First-principles data

Compound, Symmetry, Case, Method, Remark, Result, lab value
KLiTa2O6, Fm-3m, -, r2SCAN+D3(BJ), -, mean electronic dielectric constant ε_∞ 4.788; static refractive index n(0) averaged over directions 2.188; double refraction (n_e − n_o) 0.000, -
chalcopyrite MgSiP2, -, under uniaxial strain of -2% in the [110] direction, r2SCAN+D3(BJ), -, mean electronic dielectric constant ε_∞ 7.710; static refractive index n(0) averaged over directions 2.777, "unstrained MgSiP2 (I-42d): electronic permittivity 7.423 (single crystal, in the basal plane, ellipsometry)"
K2SeO3, P-3m1, -, PBEsol, -, mean electronic dielectric constant ε_∞ 2.647; static refractive index n(0) averaged over directions 1.627; double refraction (n_e − n_o) -0.058, -
TaNb2N5, Cmc2_1, -, HLE16, doubtful, mean electronic dielectric constant ε_∞ 13.20; static refractive index n(0) averaged over directions 3.634, -
SrMg2H6, P-31m, -, r2SCAN, -, mean electronic dielectric constant ε_∞ 3.337; static refractive index n(0) averaged over directions 1.827; double refraction (n_e − n_o) -0.038, -
2H-ScCuO2, P6_3/mmc, -, LDA, -, mean electronic dielectric constant ε_∞ 6.031; static refractive index n(0) averaged over directions 2.456; double refraction (n_e − n_o) -0.147, -
BaPdO3, P6_3/mmc, -, PBEsol+U, -, mean electronic dielectric constant ε_∞ 5.777; static refractive index n(0) averaged over directions 2.404, -
Sr5AsP7, Cm, -, PBEsol, doubtful, mean electronic dielectric constant ε_∞ 9.763; static refractive index n(0) averaged over directions 3.125, -
MgCu2SiS2TeSe, P1, -, r2SCAN, -, mean electronic dielectric constant ε_∞ 7.137; static refractive index n(0) averaged over directions 2.671, -
MgSnTeO6, P312, -, PBEsol+D3(BJ)+U, -, mean electronic dielectric constant ε_∞ 3.715; static refractive index n(0) averaged over directions 1.927; double refraction (n_e − n_o) -0.177, -
Rb2Sb2STe3, P1, -, AK13, -, mean electronic dielectric constant ε_∞ 5.357; static refractive index n(0) averaged over directions 2.314, -
Be4S3O, P-43m, -, r2SCAN, -, mean electronic dielectric constant ε_∞ 4.793; static refractive index n(0) averaged over directions 2.189; double refraction (n_e − n_o) 0.000, -
MgCdHgS3, P-4m2, -, PBEsol, doubtful, "mean electronic dielectric constant ε_∞ 6.496; average κ_L at 300 K 2.476 W/(m K); κ_L (⊥ c, 300 K) 3.148 W/(m K); phonon thermal conductivity along the c-axis at 300 K 1.133 W/(m K); average lattice thermal conductivity of the isotopically pure crystal at 300 K 2.518 W/(m K); static refractive index n(0) averaged over directions 2.549", -
Ca2MgTe3, Immm, -, PBEsol, -, mean electronic dielectric constant ε_∞ 7.475; static refractive index n(0) averaged over directions 2.734, -
CN, Pnnm, -, AM05, -, mean electronic dielectric constant ε_∞ 5.279; static refractive index n(0) averaged over directions 2.298, "CN (Pbca): refractive index 1.462 (film, at 670 nm, 100 K, two-laser interferometry)"
MgGeO3 ilmenite, -, -, r2SCAN+D3(BJ), -, mean electronic dielectric constant ε_∞ 3.380; static refractive index n(0) averaged over directions 1.838; double refraction (n_e − n_o) -0.081, "MgGeO3 (phase not stated): refractive index 1.741 (at 589 nm, least principal value)"
Zn2SnSe4, I-4, -, r2SCAN+D3(BJ), doubtful, mean electronic dielectric constant ε_∞ 7.228; static refractive index n(0) averaged over directions 2.689, -
YIn2GaN4, P3m1, -, PBEsol, doubtful, "mean electronic dielectric constant ε_∞ 7.768; average κ_L at 300 K 29.74 W/(m K); κ_L (⊥ c, 300 K) 35.95 W/(m K); phonon thermal conductivity along the c-axis at 300 K 17.32 W/(m K); average lattice thermal conductivity of the isotopically pure crystal at 300 K 30.07 W/(m K); static refractive index n(0) averaged over directions 2.787", -
NaIBr2, P6_3/mmc, -, PBEsol, doubtful, mean electronic dielectric constant ε_∞ 3.901; static refractive index n(0) averaged over directions 1.975, -
TiSnPtS6, R3, -, r2SCAN, doubtful, mean electronic dielectric constant ε_∞ 10.52; static refractive index n(0) averaged over directions 3.244, -
Ca2Y2AgAuTe6, Amm2, -, r2SCAN, doubtful, mean electronic dielectric constant ε_∞ 8.965; static refractive index n(0) averaged over directions 2.994, -
K2CaTa2O7, I4/mmm, -, LDA, -, mean electronic dielectric constant ε_∞ 4.226; static refractive index n(0) averaged over directions 2.056; double refraction (n_e − n_o) -0.138, -
CdZn3S4, P-4m2, -, AK13, -, mean electronic dielectric constant ε_∞ 4.768; static refractive index n(0) averaged over directions 2.184; double refraction (n_e − n_o) 0.015, -
Mg2PbSnS4, P2/m, -, PBEsol, doubtful, mean electronic dielectric constant ε_∞ 9.669; average κ_L at 300 K 1.880 W/(m K); average lattice thermal conductivity of the isotopically pure crystal at 300 K 1.886 W/(m K); static refractive index n(0) averaged over directions 3.110, -